Computed values

| Compound | Space group | System | measured | Functional | Remark | Result |
|---|---|---|---|---|---|---|
| (110) BeSb₂Sn surface | I-42d, tetragonal | 14.9 Å film | - | GW (G₀W₀@r2SCAN) | - | calculated band gap 0.6 eV |
| Mg2PbS3 | - | (11-20) film, about 8 Å thick (on the ordered crystal's own axes), with Sn for the outermost Pb | - | DFT-r2SCAN | - | electron affinity 3.4 eV |
| AcBrHI | R3m, rhombohedral | Br-site Se, 1 in 7 | - | MS-B86bl | doubtful: it includes the strain energy of another functional's geometry | substitution energy 2.6 eV |
| Ag₂Ca₄GaIn | R-3m, rhombohedral | Ga-site Hg, 1 in 4 | - | HSE12s | - | density of states within about 0.4 eV of the Fermi level 0.539 states/eV per atom |
| MoSe₂Te₂Ti | P3m1, trigonal | Se-site S (site 4 of 4), 1 in 12 | - | MN15-L | - | density of states within about 0.4 eV of the Fermi level 0.404 states/eV per atom |
| AlNTi₂ MAX phase | - | Al-site Ga, 1 in 8 | - | OFR2 | - | density of states within about 0.4 eV of the Fermi level 0.440 states/eV per atom |
| (10-10) Ta₂Zr surface | P6₃/mmc, hexagonal | 4.8 Å film | - | DFT (LDA) | doubtful: it includes the strain energy of another functional's geometry | surface energy 2.4 J/m² |
| ScTeI | Pmmn | sheet, 3 layers | - | rVV10 | doubtful | mean electron effective mass 1.03 electron masses |
| CaMgO₆Ru₂ | P312, trigonal | - | - | DFT-PBEsol | not the ground state | density 5.023 g/cm³; mean distance to the nearest neighbour 2.027 Å; lattice constant a 5.235 Å; lattice constant c 5.050 Å; mean distance from Ca to its 6 nearest neighbours 2.324 Å; mean distance from Mg to its 6 nearest neighbours 2.169 Å |
| Cu₂LaMg₆ | P4/mmm, tetragonal | neutral Mg-on-La antisite defect, 72-atom cell | - | HSEsol | - | density of states within about 0.4 eV of the Fermi level 0.426 states/eV per atom |
| (010) Cu₂SiTe₃ surface | Fdd2, orthorhombic | 12.5 Å film | - | DFT-PBEsol | - | ionization potential 4.9 eV |
| GeIrMnTi | F-43m, cubic | - | - | DFT-r2SCAN | - | hole mass (harmonic mean over directions) 0.338 m_e |
| (010) In₂PdPt₂SnY₃ surface | Amm2, orthorhombic | 13.3 Å film | - | DFT-r2SCAN | doubtful | density of states within about 0.2 eV of the Fermi level 0.577 states/eV per atom |
| InO₃Sb | R-3, rhombohedral | 2D sheet, 2 layers | - | HSE06+D3(BJ) | - | calculated smallest direct gap 4.332 eV |
| ZrWMo2S8 | P-6m2 | N substituting for S (site 1 of 4), 1 in 24 | - | GFN1-xTB (tight binding) | doubtful: the cells may differ in a second way, such as a distortion that only some of them made, so their differences needn't come from the stated change | density of states within about 0.4 eV of the Fermi level 0.247 states/eV per atom |
| (001) iron monoaluminide surface | Imma, orthorhombic | 8.2 Å film | bulk FeAl (Pm-3m): band gap 0 eV (metallic, no gap) | DFT-HSE06 | - | calculated band gap 0.0 eV |
| Mo₃Se₁₀W₂ | Cm, monoclinic | 2D sheet, 1 layer | - | r2SCAN+D3(BJ) | - | mean distance to the nearest neighbour 2.526 Å; height between the outermost atoms 3.322 Å; lattice constant a 3.303 Å; lattice constant b 28.61 Å |
| Cr3HfTi2N6 | P3m1 | Mn substituting for Cr (site 1 of 3), 1 in 12 | - | PBEsol+DMFT | - | largest lasting moment of a d shell in the paramagnet 4.466 μB; largest instantaneous moment of a d shell 4.529 μB |
| Au3Ag2In3 | C2/m | Mg substituting for In (next to 4 Ag and 6 Au), 1 in 9 | - | r2SCAN+SOC | - | density of states within about 0.4 eV of the Fermi level 0.284 states/eV per atom |
| PdTa | P4/nmm, tetragonal | Pd-site Lu, 1 in 16 | - | HSE03 | - | density of states within about 0.4 eV of the Fermi level 0.562 states/eV per atom |
| Nb2C | P-3m1 | Pb substituting for Nb, 1 in 18 | - | optB88-vdW | - | density of states within about 0.4 eV of the Fermi level 0.460 states/eV per atom |
| Mn₂SiW | Fm-3m, cubic | - | - | DFT-PBEsol | - | Poisson's ratio (Hill average) 0.294; longitudinal speed of sound in a polycrystal 6.555 km/s; transverse speed of sound in a polycrystal 3.542 km/s; elastic Debye temperature 517.3 K |
| (100) C₂SiTi surface | P-4m2, tetragonal | 14.3 Å film | - | DFT-HSE06 | - | ionization potential 4.8 eV |
| (010) Al₅Co₂Rh₂Ru surface | Cm, monoclinic | 4.1 Å film | - | r2SCAN+rVV10 | - | work function 4.7 eV |